DFT results

| Compound | Space group | Case | expt. | Functional | V/N [Å³ per atom] |
|---|---|---|---|---|---|
| Mn4IrSi7 | I-4m2 | - | - | PBE | 12 |
| L10 NiZn | P4/mmm | ε_[110] = +1%, uniaxial | unstrained NiZn (P4/mmm): volume 12.19 Å³/atom (diffraction) | optB88-vdW | 12 |
| GeO2 | P3_121 | at 6 gigapascals | GeO2 (P42/mnm) at ambient pressure: volume 9.22 Å³/atom (diffraction) | LDA | 11 |
| wurtzite CdSe | P6_3mc | biaxial ε∥ = -1.6%, (0001) plane | unstrained CdSe (P63mc): volume 28.05 Å³/atom (diffraction) | PET-MAD-S 1.6 (machine-learned potential) | 28 |
| Na2Mn2AsSb | P4mm | biaxial ε∥ = -1.5%, (001) plane | - | PBEsol | 21 |
| cubic perovskite LaAlO3 | - | ε_[110] = +1%, uniaxial | unstrained LaAlO3 (Pm-3m): volume 11.08 Å³/atom (diffraction) | PBEsol | 11 |
| Au2PdSn2Sb | P-4m2 | - | - | PBE | 24 |
| HgSO4 | F-43m | - | HgSO4 (Pmn21): volume 12.59 Å³/atom (diffraction) | PBE | 26 |
| SnSiGe2 | P-4m2 | ε_[001] = +2.4%, uniaxial | - | PET-MAD-S 1.6 (machine-learned potential) | 25 |
| cubic TlI | - | - | volume 36.99 Å³/atom (diffraction) | rev-vdW-DF2 | 37 |
| FeCo3 | Pmm2 | biaxial ε∥ = +0.5%, (001) plane | - | rev-vdW-DF2 | 11 |
| NaSb | P6_3/mmc | initialized in the wurtzite phase | NaSb (P21/c): volume 29.80 Å³/atom (diffraction) | PET-OMat-S (machine-learned potential) | 37 |
| ScCu2InO4 | P2/m | ε_[100] = -3%, uniaxial | - | PBEsol | 13 |
| Ni2MnIn | Pm-3m | - | Ni2MnIn (Fm-3m): volume 13.96 Å³/atom (diffraction) | PBE | 14 |
| AlFe2Si | Fm-3m | - | - | SCAN | 11 |
| In4GaPAs4 | I4mm | biaxial ε∥ = +1.5%, (001) plane | - | PBE | 23 |